Simulation summary

GGA-PBEsol gives RbSnH (Ama2, orthorhombic) (remark: without LO-TO splitting) a maximum zone-center phonon frequency (no LO-TO splitting) of 1504 cm⁻¹.

MACE-MPA-0 (machine-learned potential) predicts that LiAgPb$_2$Br$_6$ (R3, rhombohedral) (remark: without LO-TO splitting) has a maximum zone-center phonon frequency (no LO-TO splitting) of 182 cm⁻¹.

MACE-MPA-0 (machine-learned potential) gives InGa$_2$BSb$_4$ (R3m, rhombohedral) (remark: without LO-TO splitting) a maximum zone-center phonon frequency (no LO-TO splitting) of 452 cm⁻¹.

PET-OMAD-S (machine-learned potential) predicts that ScSi$_2$TaO$_8$ (I$\bar{4}$, tetragonal) (remark: without LO-TO splitting) has a maximum zone-center phonon frequency (no LO-TO splitting) of 879 cm⁻¹.

GGA-PBEsol gives Rb$_2$CuAgZn$_2$Se$_4$ (C2/m, monoclinic) (-2.4% uniaxial strain along [100]) (remark: without LO-TO splitting) a maximum zone-center phonon frequency (no LO-TO splitting) of 315 cm⁻¹.

GGA-PBEsol predicts that Hf$_2$VAu (P4/mmm, tetragonal) (remark: without LO-TO splitting) has a maximum zone-center phonon frequency (no LO-TO splitting) of 234 cm⁻¹.

PET-OMat-S (machine-learned potential) predicts that In$_2$AlAsSb$_2$ (P3m1, trigonal) (+2% biaxial strain in the (0001) plane, other dimensions held) (remark: without LO-TO splitting) has a maximum zone-center phonon frequency (no LO-TO splitting) of 321 cm⁻¹.

HSE predicts that ilmenite-type lithium metaniobate (-1% biaxial strain in the (11-20) plane) (remark: without LO-TO splitting) has a maximum zone-center phonon frequency (no LO-TO splitting) of 812 cm⁻¹. In the lab, unstrained LiNbO3 (R-3) shows a highest zone-centre phonon of 738 cm⁻¹ (powder, Raman scattering).

PBEsol+D3(BJ) gives carborundum (Cmmm, orthorhombic) (at 6 GPa) (remark: doubtful: the k-mesh, or the interpolation on it, may be too coarse; without LO-TO splitting) a maximum zone-center phonon frequency (no LO-TO splitting) of 1462 cm⁻¹. Measurements on SiC (3C (zinc blende), F-43m) at ambient pressure find a highest zone-centre phonon of 797.5 cm⁻¹ (292 K, FTIR reflectance).

rev-vdW-DF2 predicts that WMoS4 (P-6m2) (remark: without LO-TO splitting) has a maximum zone-center phonon frequency (no LO-TO splitting) of 460 cm⁻¹.

GGA-PBEsol gives V$_4$AlMo$_3$ (Fmmm, orthorhombic) (remark: without LO-TO splitting) a maximum zone-center phonon frequency (no LO-TO splitting) of 408 cm⁻¹.

HSE gives chalcopyrite zinc tin diarsenide (+0.5% biaxial strain in the (001) plane) (remark: without LO-TO splitting) a maximum zone-center phonon frequency (no LO-TO splitting) of 234 cm⁻¹.

GGA-PBEsol gives Nb$_{10}$MnRe (I4/mmm, tetragonal) (remark: without LO-TO splitting) a maximum zone-center phonon frequency (no LO-TO splitting) of 252 cm⁻¹.

PET-OMat-S (machine-learned potential) predicts that MgAgAsO4 (Cmcm) (remark: without LO-TO splitting) has a maximum zone-center phonon frequency (no LO-TO splitting) of 833 cm⁻¹.

PET-MAD-S 1.6 (machine-learned potential) gives caesium tetrafluoroaluminate (P4/mmm, tetragonal) (on the lattice of RbAlF4) (remark: without LO-TO splitting) a maximum zone-center phonon frequency (no LO-TO splitting) of 720 cm⁻¹.

GGA-PBEsol gives WMoIrCo (Pmmm) (+2.4% biaxial strain in the (001) plane, other dimensions held) (remark: without LO-TO splitting) a maximum zone-center phonon frequency (no LO-TO splitting) of 200 cm⁻¹.

GGA-PBEsol gives SrPdH$_4$ (Immm, orthorhombic) (remark: without LO-TO splitting) a maximum zone-center phonon frequency (no LO-TO splitting) of 1922 cm⁻¹.

PET-OMat-S+D3(BJ) (machine-learned potential) gives Te$_4$Sb$_3$AsSe$_2$ (Cm, monoclinic) (remark: without LO-TO splitting) a maximum zone-center phonon frequency (no LO-TO splitting) of 195 cm⁻¹.

r²SCAN predicts that Lu2HfN3 (P-3m1) (remark: without LO-TO splitting) has a maximum zone-center phonon frequency (no LO-TO splitting) of 537 cm⁻¹.

GGA-PBEsol predicts that AuAg$_2$In (I4/mmm, tetragonal) (remark: without LO-TO splitting) has a maximum zone-center phonon frequency (no LO-TO splitting) of 153 cm⁻¹.

r²SCAN predicts that B8 baria (+2.4% uniaxial strain along [1-100]) (remark: without LO-TO splitting) has a maximum zone-center phonon frequency (no LO-TO splitting) of 429 cm⁻¹. In the lab, unstrained BaO (Fm-3m) shows a highest zone-centre phonon of 146 cm⁻¹ (infrared TO mode).

GGA-PBEsol predicts that zinc blende aluminium nitride (remark: without LO-TO splitting) has a maximum zone-center phonon frequency (no LO-TO splitting) of 648 cm⁻¹. Measurements on AlN (F-43m) find a highest zone-centre phonon of 646 cm⁻¹ (film, infrared spectroscopic ellipsometry).

HSEsol+SOC gives MoPtAl$_2$ (P4/mmm, tetragonal) (-1% biaxial strain in the (001) plane) (remark: without LO-TO splitting) a maximum zone-center phonon frequency (no LO-TO splitting) of 362 cm⁻¹.

HSE predicts that BeHg$_3$TeS$_3$ (R3m, rhombohedral) (-2.4% uniaxial strain along [1-100], other dimensions held) (remark: without LO-TO splitting) has a maximum zone-center phonon frequency (no LO-TO splitting) of 520 cm⁻¹.

r²SCAN predicts that Cd$_2$Hg$_2$S$_3$Se (Pmm2, orthorhombic) (remark: without LO-TO splitting) has a maximum zone-center phonon frequency (no LO-TO splitting) of 274 cm⁻¹.

GGA-PBEsol gives Fe2CoIr6 (P-31m) (+4.5% biaxial strain in the (0001) plane, other dimensions held) (remark: without LO-TO splitting) a maximum zone-center phonon frequency (no LO-TO splitting) of 256 cm⁻¹.

HSE predicts that ordered Al$_{0.25}$Ga$_{0.75}$P (P3m1, trigonal) (remark: without LO-TO splitting) has a maximum zone-center phonon frequency (no LO-TO splitting) of 455 cm⁻¹.

r²SCAN gives In2PSb (C2/m) (remark: without LO-TO splitting) a maximum zone-center phonon frequency (no LO-TO splitting) of 186 cm⁻¹.

PET-OMat-S (machine-learned potential) gives Mn$_4$Fe$_2$GeSi (P$\bar{4}$m2, tetragonal) (at 4 GPa) (remark: without LO-TO splitting) a maximum zone-center phonon frequency (no LO-TO splitting) of 364 cm⁻¹.

GGA-PBEsol predicts that La4SiGeS2 (I-4m2) (remark: without LO-TO splitting) has a maximum zone-center phonon frequency (no LO-TO splitting) of 232 cm⁻¹.

HSE gives ZnIrBa2O6 (Fm-3m) (P = 6 GPa) (remark: not the ground state; without LO-TO splitting) a maximum zone-center phonon frequency (no LO-TO splitting) of 805 cm⁻¹.

GFN1-xTB (tight binding) gives ordered InAs$_{0.8}$Sb$_{0.2}$ (R3m, rhombohedral) (remark: without LO-TO splitting) a maximum zone-center phonon frequency (no LO-TO splitting) of 233 cm⁻¹.